Calculated properties

Task: estimate the PBEsol result for cubic perovskite calcium hafnate (space group Pm3̄m) (at a pressure of 3 GPa).
Answer: V/N 13.2 Å3/atom

Q: What does PBE give for GeSnSeTe (space group R3m)?
A: The formation energy from the elements is -0.25 eV atom⁻¹.

Task: estimate the PBEsol result for Ni₃Pd₄ (space group R3̄m) (opposite spins on successive (112̄0) layers) (remark: doubtful).
Answer: density of electronic states g(E) within roughly 0.4 eV on either side of the Fermi level 1.791 states/eV per atom

Q: What does LDA give for a sheet of CrPS4?
A: The largest single-site spin moment (m_max) is 3.076 Bohr magnetons.

Q: What does PBE give for GaFe₃O₆ (space group R3) ((0001) biaxial strain, ε = +0.5%)?
A: The net spin moment is 0.50 μB per atom.

Task: estimate the GFN1-xTB (tight binding) result for Ag₄FCl₃ (space group P4/mmm).
Answer: harmonic average of the effective mass of holes over crystal directions 0.992 m₀

When unstrained TiN (cubic (fcc), Fm-3m) is measured, the density is 5.4 g/cm³. When unstrained TiN (cubic, Fm-3m) is measured, a = 4.246 Å (298 K).
Task: estimate the PBE result for rock-salt TiN (space group Fm-3m) (-2.4% uniaxial strain along [111]).
Answer: cell parameter a 4.232 Å, D_calc 5.426 g/cc, mean nearest-neighbour distance 2.116 Å, shortest Ti nearest-neighbour distance 2.116 Å, longest center-to-vertex distance in the Ti coordination polyhedron 2.116 Å and mean transverse strain ε_trans 0.634 %

Q: What does r2SCAN give for Ba2ZrTiO6 (space group Fm-3m)?
A: The D_calc is 6.150 g/cc, the mean nearest-neighbour distance is 2.183 Å, the cell parameter a is 8.196 Å and the mean Ba-site bond distance (CN = 8) is 2.898 Å.

Task: estimate the PBE result for La2RuAlO6 (space group Fm-3m).
Answer: density of electronic states g(E) within roughly 0.2 eV on either side of the Fermi level 0.418 states/eV per atom

Q: What does HSE06@PBE give for boron phosphate (BPO₄) (space group I222) (uniaxially strained by +1.5% along [100])?
A: The computed band-gap energy is 7.82 eV.

Q: What does PBEsol give for Si5GeN8 (space group Pm) (+1.2% uniaxial strain along [010])?
A: The m_e* is 0.49 m₀.

Q: What does PBEsol give for CaBaF₄ (space group R3̄m) ((112̄0) biaxial strain, ε = +1.5%)?
A: The V/N is 16.6 Å3/atom.

Task: estimate the GFN1-xTB (tight binding) result for Al₂InBP₄ (space group R3m).
Answer: V/N 20.3 Å3/atom

Q: What does r2SCAN give for Ir₂CuS₄ (space group Fd3̄m) (keeping the CuCo₂S₄ lattice) (remark: doubtful)?
A: The density of electronic states g(E) within roughly 0.4 eV on either side of the Fermi level is 0.409 states/eV per atom.

Q: What does PBE give for Al₂Ga₃InP₆ (space group P3m1)?
A: The formation energy from the elements is -0.44 eV atom⁻¹.

Task: estimate the PBEsol result for a sheet of TiS2 (remark: without LO-TO splitting).
Answer: maximum zone-center phonon frequency (no LO-TO splitting) 386 cm⁻¹

Task: estimate the PBEsol result for a two-dimensional crystal of platinum(IV) sulfide (PtS₂) (remark: doubtful).
Answer: harmonic average of the effective mass of holes over crystal directions 0.737 m₀

In experiments on unstrained BN (F-43m), the volume is 5.91 Å³/atom (diffraction).
Q: What does GFN1-xTB (tight binding) give for boron nitride (BN) (space group P6̄m2) ((0001) biaxial strain, ε = +2%)?
A: The V/N is 9.6 Å3/atom.

Q: What does PBE give for a two-dimensional crystal of Sb₂SeTe₂ (uniaxially strained by +3% along a shortest lattice vector, transverse dimensions unchanged)?
A: The harmonic average of the effective mass of holes over crystal directions is 0.436 m₀, the strain energy E_s is 5.325 meV/atom and the in-plane uniaxial stress (+ tensile, − compressive) is 1.827 N/m.

Q: What does rev-vdW-DF2 give for Mo₃WTe₈ (space group Imm2) ((010) biaxial strain, ε = +3%)?
A: The longest center-to-vertex distance in the Mo coordination polyhedron is 2.756 Å and the strain along the (010) plane normal is -1.519 %.

Q: What does PET-OMat-S (machine-learned potential) give for TiSnPb₂O₆ (space group P4mm) ((001) biaxial strain, ε = -3%)?
A: The strain energy E_s is 0.906 meV/atom and the average of the two in-plane principal stresses (tension taken as positive) is -0.287 GPa.

Task: estimate the PBE result for a two-dimensional crystal of tantalum ditelluride (TaTe₂).
Answer: work function Φ 4.42 eV

Q: What does r2SCAN give for L12 AuFe₃?
A: The net spin moment is 2.23 μB per atom.

Task: estimate the r2SCAN result for Zn₂Sc₂CP₂ (space group P6̄m2).
Answer: DOS at the Fermi level 0.141 states/eV per atom

In the lab, unstrained AgRbO (I4/mmm) shows a = 10.025, c = 5.67 Å (diffraction).
Task: estimate the r2SCAN result for AgRbO (space group I4/mmm) ((100) biaxial strain, ε = -1%).
Answer: c 5.743 Å, D_calc 4.805 g/cc, mean nearest-neighbour distance 2.308 Å, shortest O nearest-neighbour distance 2.050 Å, longest center-to-vertex distance in the O coordination polyhedron 2.051 Å and strain along the (100) plane normal 0.809 %

Task: estimate the LDA result for Ga₈TaTi₄Sc (space group C2/m) (remark: doubtful: it includes the strain energy of another functional's geometry).
Answer: formation energy from the elements -0.46 eV atom⁻¹

Experimentally, Si3N4 (P63/m) at ambient pressure has a volume of 10.39 Å³/atom (150 K, diffraction).
Task: estimate the PBEsol result for spinel silicon nitride (at a pressure of 1.5 GPa).
Answer: V/N 8.3 Å3/atom

Task: estimate the PBE result for a two-dimensional crystal of GaIn₃S₄ (remark: doubtful).
Answer: ionization energy 6.38 eV

Q: What does PBEsol give for GeSi₃O₈ (space group Immm) ((001) biaxial strain, ε = -1.5%)?
A: The cell parameter a is 5.390 Å, the unit cell dimension b is 5.900 Å, the c is 6.066 Å, the D_calc is 4.904 g/cc, the mean nearest-neighbour distance is 1.763 Å and the shortest Ge nearest-neighbour distance is 1.834 Å.

Task: estimate the PBE result for a two-dimensional crystal of GaAsSe₂Te (keeping the ScAsSe₂Te lattice) (remark: doubtful).
Answer: ionization energy 5.61 eV

Q: What does MACE-MPA-0 (machine-learned potential) give for VNb (space group Cmmm) ((010) biaxial strain, ε = -1.2%)?
A: The lowest zone-center optical phonon frequency (negative if imaginary) is 172.4 cm⁻¹.

Measurements on TiO2 (P42/mnm) find a volume of 10.41 Å³/atom (diffraction).
Task: estimate the r2SCAN result for TiO2 (space group P3121).
Answer: V/N 19.8 Å3/atom